hybrid DFT (HSE06) run on LiThNSe [R-3m] finished: calculated widest gap near the Fermi level = 2.768 eV, calculated gap between filled and empty levels = 2.768 eV
AM05 run on Mg2ScZrAu2Ag2 [P-4m2], Ta substituting for Zr, 1 in 4 finished: density of states within about 0.4 eV of the Fermi level = 0.528 states/eV per atom
DFT (LDA) run on modified spinel Mg₂SiO₄, Ag_{Si} center, 1 in every 8 substituted finished: net spin moment of the cell = 2.916 μB, largest spin moment on one atom = 0.732 μB
DFT (PBEsol) run on Ru₂CoCuAl₄ (110) surface [P4mm, No. 99], 8.4 Å thin film finished: work function = 4.82 eV
PET-OMAD-S (machine-learned potential) run on PbCd₃S₄ [Cm, No. 8] finished: volume = 25.3 Å³ per atom
r2SCAN+SOC run on WRu₆Al₅ (010) surface [Cmmm, No. 65], 19.0 Å thin film finished: work function = 4.68 eV
hybrid DFT (HSE06) run on Ni₅GeAs [P4/mmm, No. 123], V_{Ge}[0] center, supercell of 28 atoms (remark: doubtful: the average over energy may be far from the value at the Fermi level itself, and can even change the other way) finished: density of states within about 0.4 eV of the Fermi level = 0.223 states/eV per atom
DFT (r2SCAN) run on HfTiMoNi [F-43m, No. 216] finished: lattice constant a = 6.302 Å
hybrid DFT (HSE06) run on SrYBS₄ [P2₁/m, No. 11], V_{S}[0] center (site 2 of 3), 28-atom cell, μi = μi(pure element) (remark: doubtful: it includes the strain energy of another functional's geometry) finished: defect formation energy = 3.91 eV
SevenNet-l3i5 (machine-learned potential) run on Pb₂SnS₂Se [P-3m1, No. 164] finished: lowest optical phonon at the zone centre (negative if imaginary) = -31.23 cm⁻¹
DFT (r2SCAN) run on CsMnBr₃ [P6₃/mmc, No. 194] (remark: not the ground state) finished: volume = 33.4 Å³ per atom [lab value: volume = 32.76 Å³/atom (diffraction)]
DFT (PBEsol) run on GaSb [I-4m2], (100) surface, 8.2 Å film finished: surface energy = 0.51 J/m²